Calculated properties

compound & space group & system & lab value & method & result \\
\hline
MnNbP2 & P-3m1 & at 1.5 GPa & - & rSCAN & electronic DOS in a window of about ±0.2 eV centered on the Fermi energy 0.538 states/eV per atom; average electron speed at the Fermi level 3.700 10⁵ m/s; spin polarization P close to the Fermi level -29.04 %; largest local spin magnetic moment μ_spin 2.642 Bohr magnetons \\
monoclinic CoNiAl2 & P21, no. 4 & - & - & DFT-LDA & electronic DOS in a window of about ±0.2 eV centered on the Fermi energy 0.767 states/eV per atom \\
orthorhombic bismuth selenide iodide & Pnma, no. 62 & -0.8% uniaxial strain along [010] & unstrained BiSeI (Pnma): volume = 32.34 Å³/atom (293 K, diffraction) & PET-OMAD-S+D3(BJ) (machine-learned potential) & mean atomic volume 29.0 Å^3/atom \\
monoclinic In3Ga3NAs5 & Pm, no. 6 & - & - & MS2 & mean atomic volume 23.1 Å^3/atom \\
rhombohedral ZrVN2 & R-3m, no. 166 & at 6 GPa & - & r2SCAN meta-GGA & mean atomic volume 10.2 Å^3/atom \\
tetragonal YSc4N5 & I4/mmm, no. 139 & - & - & PET-OMat-S (machine-learned potential) & elastic modulus C44 146.9 GPa; Poisson's ratio (Hill) 0.193; longitudinal wave velocity of the polycrystalline aggregate 8.954 km/s; polycrystalline transverse sound velocity 5.524 km/s; Debye temperature from elastic constants 787.3 K \\
rock-salt potassium fluoride & - & +1% uniaxial strain along [001] & - & GGA-PBEsol & electron effective mass 0.54 m_e \\
orthorhombic titanium orthosilicate & Pmn21, no. 31 & on the lattice of SnSiO4 & - & GGA-PBEsol & hole effective mass (harmonic mean over directions) 1.609 m_e \\